Within PET-OMat-S (machine-learned potential), silicon (Si) (space group Pm-3m, no. 221) is found to have a volume of 16.1 Å³/atom. Experimentally, Si (Fd-3m) has a volume of 20.02 Å³/atom (diffraction).
Within PET-OMAD-S (machine-learned potential), Cs3LaBr6 (space group Fm-3m, no. 225) is found to have a volume of 48.4 Å³/atom.
Ba2LaAg5S6 (space group C2/m, no. 12) was studied in CHGNet 0.3.0 (machine-learned potential), where its volume equals 24.6 Å³/atom. In the lab, it shows a volume of 23.47 Å³/atom (diffraction).
Within r2SCAN meta-GGA, TiMoCo6 (space group P-6m2) (+2.4% biaxial strain in the (0001) plane) is found to have a volume of 11.5 Å³/atom.